Simulation summary

r2SCANh run on orthorhombic AlOCl (space group Pmmn) finished: length of lattice vector a = 3.142 Å, lattice parameter b = 3.611 Å, unit-cell edge length c = 8.091 Å; vs expt.: a = 3.61, b = 3.62, c = 7.67 Å (diffraction, on the paper's own axes)
DFT (PBEsol) run on iridarsenite (IrAs2) finished: length of lattice vector a = 6.059 Å, lattice parameter b = 6.076 Å, unit-cell edge length c = 6.170 Å, lattice angle β = 113.16 °; vs expt.: a = 6.055, b = 6.072, c = 6.159 Å (powder, on the paper's own axes)
hybrid DFT (HSE06) run on hexagonal P4O10 (space group R3c) (remark: it relaxed far from the starting structure) finished: length of lattice vector a = 11.311 Å, unit-cell edge length c = 13.858 Å; vs expt.: a = 10.229, c = 13.526 Å (diffraction)
RPBE run on Li2WO3(TeO3) (space group P21/c) finished: length of lattice vector a = 5.506 Å, lattice parameter b = 13.611 Å, unit-cell edge length c = 8.743 Å, lattice angle β = 124.45 °
optB86b-vdW run on Ti4AlN3 MAX phase finished: length of lattice vector a = 2.977 Å, unit-cell edge length c = 23.363 Å; vs expt.: a = 2.99, c = 23.37 Å
rev-vdW-DF2 run on Mn3Si (space group Fm-3m) finished: length of lattice vector a = 5.589 Å; vs expt.: a = 5.722 Å (BiF3 type, superstructure cell)
SCAN run on trigonal Cd2SrSb2 (space group P-3m1) finished: length of lattice vector a = 4.713 Å, unit-cell edge length c = 7.812 Å; vs expt.: a = 4.709, c = 7.822 Å (diffraction)
rVV10 run on CeIn3 (space group Pm-3m) finished: length of lattice vector a = 4.750 Å; vs expt.: a = 4.689 Å
BEEF-vdW run on chalcopyrite GaAgTe2 finished: length of lattice vector a = 6.502 Å, unit-cell edge length c = 12.361 Å; vs expt.: a = 6.301, c = 11.96 Å (chalcopyrite, 298 K)
HSEsol run on 6H-B NiBa3Sb2O9 finished: length of lattice vector a = 5.739 Å, unit-cell edge length c = 14.169 Å; vs expt.: a = 5.837, c = 14.392 Å (hexagonal elpasolite, X-ray diffraction)
HSEsol run on orthorhombic perovskite ScTbO3 finished: length of lattice vector a = 5.675 Å, lattice parameter b = 7.844 Å, unit-cell edge length c = 5.390 Å; vs expt.: a = 5.729, b = 7.917, c = 5.465 Å (diffraction, on the paper's own axes)
revPBE run on monoclinic InSb2Se4Br (space group C2/m) (remark: it relaxed far from the starting structure) finished: length of lattice vector a = 26.631 Å, lattice parameter b = 4.090 Å, unit-cell edge length c = 18.603 Å, lattice angle β = 137.09 °; vs expt.: a = 20.772, b = 4.002, c = 11.939 Å (293 K, X-ray diffraction, on the paper's own axes)